{"formula": "PbSnSe2", "sg": "P4/nmm", "case": "(100) surface, 6.5 Å film", "xc": "DFT (PBE)", "calculated band gap [eV]": 0.5}
{"formula": "orthorhombic magnesium germanium nitride", "sg": "Pna21", "case": "(100) surface, 11.0 Å thick film", "xc": "HSE03", "calculated band gap [eV]": 2.3, "observed": "MgGeN2 (Pna21): band gap = 4.28 eV (film, optical transmittance)"}
{"formula": "thallium arsenic selenide", "sg": "R3m", "case": "(11-20) surface, 4.9 Å thick film", "xc": "WC", "calculated band gap [eV]": 1.7, "observed": "bulk Tl3AsSe3 (R3m): band gap = 1.3 eV"}
{"formula": "delafossite CuInO2", "sg": "R-3m", "case": "(11-20) surface, 6.6 Å film", "xc": "DFT (PBEsol)", "calculated band gap [eV]": 0.4}
{"formula": "CaGaGeH", "sg": "P3m1", "case": "(11-20) surface, 8.3 Å thick film", "xc": "r2SCAN meta-GGA", "calculated band gap [eV]": 0.8}
{"formula": "manganese bismuthide", "case": "(10-10) surface slab, ca. 11 Å thick, outermost bismuth exchanged for arsenic", "xc": "DFT (PBE)", "calculated band gap [eV]": 0.0}
{"formula": "InSbSTe2", "case": "2D sheet", "xc": "HSE06 hybrid DFT", "calculated band gap [eV]": 1.0}
{"formula": "ordered Mg0.75Zn0.25O", "sg": "C2/m", "xc": "HSE06 hybrid DFT", "calculated band gap [eV]": 5.1}
{"formula": "SnGeSi", "sg": "Imm2", "case": "(100) surface, 8.3 Å thick hydrogen-passivated film", "xc": "PBE+D3", "calculated band gap [eV]": 0.8}
{"formula": "ordered Ge0.2Si0.8C", "sg": "I-4m2", "xc": "HSE06@PBE", "calculated band gap [eV]": 2.3}
{"formula": "antiferrodistortive strontium titanium trioxide", "xc": "HSE06 hybrid DFT", "calculated band gap [eV]": 3.4, "observed": "band gap = 3.26 eV (perovskite, single crystal, 3 K, optical absorption)"}
{"formula": "lithium tetrachlorogallate", "sg": "C2/m", "xc": "HSE06@PBE", "calculated band gap [eV]": 4.5}
{"formula": "ordered AlTe0.5Se0.5", "sg": "R3m", "case": "2D sheet, 2-layer stack", "xc": "HSE06 hybrid DFT", "calculated band gap [eV]": 2.1}
{"formula": "chromium silicon tritelluride", "sg": "R-3", "xc": "HSE06 hybrid DFT", "calculated band gap [eV]": 0.6, "observed": "band gap = 0.4 eV (layered rhombohedral R-3, single crystal, 300 K, UV-visible absorption)"}
{"formula": "zirconium(IV) silicate", "case": "(110) surface slab, ca. 9 Å thick, outermost oxygen exchanged for sulfur", "xc": "r2SCAN meta-GGA", "calculated band gap [eV]": 2.5}
{"formula": "CoNi2Si6", "sg": "I4/mmm", "case": "(100) surface, 5.7 Å thick film", "xc": "DFT (PBE)", "calculated band gap [eV]": 0.0}
{"formula": "B4N3P", "sg": "Cm", "xc": "HSE06@PBE", "calculated band gap [eV]": 2.2}
{"formula": "MgCd3", "case": "(111) film, about 10 Å thick, with In for the outermost Cd", "xc": "PBEsol+SOC", "calculated band gap [eV]": 0.0}
{"formula": "lead monosulfide", "case": "(110) surface slab, roughly 8 angstroms thick", "xc": "DFT-LDA", "calculated band gap [eV]": 1.2}
{"formula": "ZrGeSi", "sg": "F222", "case": "(110) surface, 8.9 Å thick film", "xc": "r2SCAN meta-GGA", "calculated band gap [eV]": 0.0}
{"formula": "LaNbO4", "sg": "I41/a", "case": "(001) surface, 8.8 Å film", "xc": "DFT (PBE)", "calculated band gap [eV]": 3.9, "observed": "bulk LaNbO4 (monoclinic fergusonite, C2/c): band gap = 4.35 eV (powder, UV-vis diffuse reflectance)"}
{"formula": "2H-tungsten(IV) sulfide", "case": "2D sheet, 2-layer stack", "xc": "HSE06@PBE", "calculated band gap [eV]": 2.0, "observed": "WS2 (P63/mmc): optical gap = 2.1 eV (monolayer)"}
{"formula": "Hg", "case": "(101) film, about 12 Å thick, with Cd for the outermost Hg", "xc": "WC", "calculated band gap [eV]": 0.0}
{"formula": "zinc-blende niobium(III) nitride", "sg": "F-43m", "case": "(110) surface, 10.1 Å thick film", "xc": "DFT (PBE)", "calculated band gap [eV]": 0.0, "observed": "bulk NbN (δ, cubic, Fm-3m): band gap = 0 eV (a metal, no gap)"}